Simulation summary

compound	space group	case	lab value	method	remark	result
BaSn5Te6	C2/m, No. 12	neutral tellurium vacancy (VTe) (site 1 of 2), 36-atom cell	-	DFT-HSE06	-	calculated largest energy gap near the Fermi level 0.331 eV; calculated ε(lowest unoccupied) − ε(highest occupied) 0.331 eV
VCrIr6	P-6m2, No. 187	-	-	DFT-HSE06	-	density of states N(E) averaged over approximately E_F ± 0.4 eV 0.447 states/eV per atom
B19 WIr(110) surface	-	8.2 Å film	-	DFT-r2SCAN	-	density of states N(E) averaged over approximately E_F ± 0.2 eV 0.786 states/eV per atom
TaNi2	Fmmm, No. 69	-	TaNi2 (I4/mmm): volume 13.23 Å³/atom (diffraction)	DFT-HSE06	-	cell volume per atom 13 Å^3/atom
sylvanite (AuAgTe4)	-	neutral tellurium vacancy (VTe) (4-fold site), 24-atom cell, from the pure elements	-	PBEsol+D3(BJ)	doubtful: it includes the strain energy of another functional's geometry	formation energy E_f 1.7 eV
BaPbCr2O8	I-4	-	-	OFR2	-	cell volume per atom 15 Å^3/atom
TaNiSi	R-3m	-	-	MS-B86bl	doubtful: it includes the strain energy of another functional's geometry	heat of formation -0.2 eV/atom
TaCo2B4	Immm, No. 71	neutral oxygen interstitial (O_{i}), 35-atom cell, from the pure elements	-	DFT-PBEsol	-	formation energy E_f 3.2 eV
In2Ga4N5As	P3, No. 143	neutral nitrogen vacancy (VN) (next to 4 Ga), 36-atom cell	-	DFT-r2SCAN	doubtful	net spin magnetic moment per cell 0.481 μ_B; highest spin magnetic moment among all atomic sites 0.020 μ_B
ZrCo2BSi	I4mm, No. 107	carbon at the boron position (CB), 1 in 5	-	DFT-HSE06	-	substitution energy E_sub 1.5 eV
Ta2CSb2	R-3m	sheet, 3 layers	-	HISS	doubtful	work function 4.5 eV
MgPtAgGa	F-43m, No. 216	cadmium at the magnesium position (CdMg), 1 in 8	-	DFT-r2SCAN	doubtful	density of states N(E) averaged over approximately E_F ± 0.4 eV 0.306 states/eV per atom
YZn2Ga2	P4/nmm, No. 129	-	-	DFT-PBEsol	-	density of states N(E) averaged over approximately E_F ± 0.2 eV 0.228 states/eV per atom; modulus of rigidity (Hill average) 42.24 GPa; E_Hill 109.2 GPa; C11 133.7 GPa; C12 44.96 GPa; C13 75.95 GPa
BeCdO2	I-42d, No. 122	nitrogen at the oxygen position (NO), 12.5% N	-	DFT-PBEsol	-	calculated ε(lowest unoccupied) − ε(highest occupied) 0.128 eV
Hf2Zr2SnS10	C2/m, No. 12	2D sheet, 1 layer	-	DFT-r2SCAN	-	hole conductivity effective mass (directional harmonic mean) 0.382 m_0
MnCoSb	Fm-3m	Si substituting for Sb (site 1 of 2), 1 in 8	-	DFT-HSE06	-	density of states N(E) averaged over approximately E_F ± 0.4 eV 0.324 states/eV per atom; spin polarization ratio near the Fermi energy 9.74 %; net spin magnetic moment per cell 39.03 μ_B; highest spin magnetic moment among all atomic sites 3.926 μ_B